Task: estimate the PBEsol result for K3Br2ClF6 (C2/m).
Answer: max. Γ phonon freq. (computed cell) 460.1 cm^-1 and mixing energy relative to KClF2 and KBrF2 in the R-3m structure 0.845 meV atom⁻¹

Q: What does r²SCAN give for Pt2AuZn3 (P4/mmm)?
A: The V/N is 14.7 A^3/atom.

Task: estimate the HSE06 result for tetragonal Cs2Ca2SbBi (P4mm) (remark: doubtful).
Answer: harmonic mean of the directional hole effective masses 2.037 m_0

Q: What does r²SCAN give for tetragonal HfZnGa2 (P4/mmm) (with the lattice vectors of TiZnGa2)?
A: The electron-phonon resistivity at 300 K is 5.6 μΩ-cm.

Task: estimate the r²SCAN result for hexagonal molybdenum mononitride (P63/mmc) (uniaxial strain ∥ [0001]: +0.5%).
Answer: D(E) averaged from about 0.2 eV below to about 0.2 eV above EF 0.353 states/eV per atom, strain energy 0.494 meV atom⁻¹ and uniaxial normal stress (compression negative) 3.186 GPa

Task: estimate the rVV10 result for orthorhombic tellurium(IV) oxide (Pmc21).
Answer: V/N 15.8 A^3/atom
When TeO2 (P41212) is measured, the volume is 14.66 Å³/atom (diffraction).

Q: What does LDA give for PdAg2Ga (Fmmm) (remark: doubtful: it includes the strain energy of another functional's geometry)?
A: The ΔHf is -0.20 eV/atom.

Q: What does HISS give for Zr2PbGeS6Se2 (Cm) (+1% biaxial strain in the (100) plane, other dimensions held)?
A: The theoretical minimum direct band gap is 1.633 eV.

Task: estimate the HISS result for tetragonal Pb5SSe3Te (I4mm).
Answer: theoretical minimum direct band gap 0.910 eV

Q: What does LDA give for trigonal NaCu3SSe (P3m1)?
A: The electron effective mass is 0.24 m_0.

Task: estimate the r²SCAN result for trigonal BaHfSb2O8 (P-3m1).
Answer: ΔHf -2.22 eV/atom

Task: estimate the optPBE-vdW result for cubic MgScPtRh (F-43m).
Answer: VRH Poisson's ratio 0.377

Q: What does r²SCAN give for monoclinic MgCd3S2Te2 (Cm)?
A: The electron effective mass is 0.15 m_0.

Task: estimate the r²SCAN result for Mg3ZnO4 (Pmmm) (-1% uniaxial strain along [010]).
Answer: theoretical minimum direct band gap 4.364 eV

Q: What does PBEsol give for gamma-Ge3N4 (Fd-3m) (at 10 GPa)?
A: The V/N is 9.6 A^3/atom.

Task: estimate the HSE06 result for cubic NbNi3 (Pm-3m).
Answer: theoretical band gap Eg 0.00 eV